Computed values

Ti2NbN3 in C2/m, C2/m order with 50% unlike pairs / DFT-r2SCAN / atomic volume 9.9 Å3/atom
magnesium tin nitride (MgSnN2) in No. 160, [0001] axis strained uniaxially by +1% / SevenNet-0+D3(BJ) (machine-learned potential) / lowest Γ-point phonon frequency excluding acoustic modes (imaginary reported as negative) 129.5 cm^-1
PtInPb intermetallic in No. 74 / DFT-PBE / DOS within ~0.2 eV of E_F 0.264 states/eV per atom
WC-type NbN in P-6m2, at 10 GPa / DFT-r2SCAN / atomic volume 10.6 Å3/atom [observed: NbN (P-6m2) at ambient pressure: volume = 10.44 Å³/atom (diffraction)]
RhCo in P-6m2, -2% biaxial strain in the (0001) plane / DFT-PBE / net magnetic moment μ 1.24 μB/atom
cobalt nickel silicide (CoNiSi) in No. 216 / DFT-r2SCAN / net magnetic moment μ 0.63 μB/atom
SmSbTe in No. 129, [110], [001] shear strain component = +1.5% / DFT-r2SCAN / DOS within ~0.2 eV of E_F 0.985 states/eV per atom / spin polarization near the Fermi level 56.47 % / max. atomic spin moment m_s 5.155 μ_B
mercury zinc telluride (HgZnTe2) in No. 115 / DFT-PBEsol (remark: doubtful: the gap is so narrow that the bands may be crossed or inverted) / calculated direct band gap 0.064 eV